DFT results

With DFT (r2SCAN), we obtain for FeNiB₂ [Pmn2₁, #31] (remark: doubtful) an electronic density of states near the Fermi level (within about 0.2 eV) of 0.229 states/eV per atom.
With GFN1-xTB (tight binding), we obtain for Co₃Ni₂Si₁₀ [R3̄m, #166] (uniaxially strained by -3% along [11̄00]) an energy difference ΔE with respect to the unstrained lattice of 4.361 meV atom⁻¹ and a σ (uniaxial, tension positive) of -3.269 GPa.
Calculations on a sheet of GeBi2Te4 (+1% biaxial strain in its plane) with DFT-PBEsol (remark: doubtful) yield an ionization energy of 4.69 eV.
With DFT-PBE, we obtain for a 2D sheet of MoSeTe an in-plane ⟨Y2D⟩ of 90.44 N/m.
With DFT-PBEsol, we obtain for WMoSeTe3 [P3m1] (at 2 GPa) a calculated min. direct gap of 0.790 eV.
Calculations on HfNb2CN2 [I4mm] (on the lattice of TiNb2CN2) with DFT-PBE yield a mean nearest-neighbour distance of 2.151 Å and a ⟨dNN⟩ (Hf site, 6-fold coordination) of 2.189 Å.
With DFT-PBE, we obtain for TiSiO₄ (titanium orthosilicate) [F4̄3m, #216] (remark: doubtful) a hole effective mass mh* harmonically averaged over directions of 1.622 m_e.
With DFT-PBEsol, we obtain for KMgHBr2 [Pmmm] a static dielectric constant κ of 9.4.
Calculations on Al₇P₃As₂Sb₂ [R3m, #160] ((0001) biaxial strain, ε = -4.5%) with DFT (r2SCAN) yield an energy difference ΔE with respect to the unstrained lattice of 52.50 meV atom⁻¹ and an average in-plane stress (tensile positive) of -8.040 GPa.
With DFT (LDA), we obtain for Mg2SiO4 [Fd-3m] (-1.6% uniaxial strain along [110]) a hole effective mass mh* harmonically averaged over directions of 1.991 m_e, an energy difference ΔE with respect to the unstrained lattice of 2.338 meV atom⁻¹ and a σ (uniaxial, tension positive) of -5.176 GPa.
Calculations on B2 ruthenium aluminide [Pm3̄m, #221] (uniaxially strained by -1.2% along [110]) with DFT (r2SCAN) yield an electronic density of states near the Fermi level (within about 0.2 eV) of 0.740 states/eV per atom, a mean Fermi velocity ⟨vF⟩ of 5.887 10⁵ m/s, an energy difference ΔE with respect to the unstrained lattice of 1.919 meV atom⁻¹ and a σ (uniaxial, tension positive) of -3.882 GPa.
With DFT-PBE, we obtain for Zn₃SO₂ [Cmc2₁, #36] ((001) biaxial strain, ε = +1%) a hole effective mass mh* harmonically averaged over directions of 0.432 m_e, an energy difference ΔE with respect to the unstrained lattice of 1.533 meV atom⁻¹ and an average in-plane stress (tensile positive) of 1.754 GPa.
Calculations on D03 Ni₃Sn with DFT-PBEsol yield an electronic density of states near the Fermi level (within about 0.2 eV) of 0.681 states/eV per atom and a mean Fermi velocity ⟨vF⟩ of 4.797 10⁵ m/s.
When unstrained SiC (3C (zinc blende), F-43m) is measured, the highest zone-centre phonon is 797.5 cm⁻¹ (292 K, FTIR reflectance). With DFT-PBEsol, we obtain for 2H-silicon carbide [P6₃mc, #186] ((112̄0) biaxial strain, ε = +2%) (remark: without LO-TO splitting) an ω_max(Γ) of 786 cm⁻¹.
Calculations on ScTaSb₂Cl₂ [P2/m, #10] (at the lattice parameters of ScTaAs₂Cl₂) with DFT (LDA) yield an electronic density of states near the Fermi level (within about 0.2 eV) of 0.598 states/eV per atom.
With DFT-PBEsol, we obtain for Ag₂TaNbO₆ [P4/m, #83] an E_form of -1.98 eV/atom.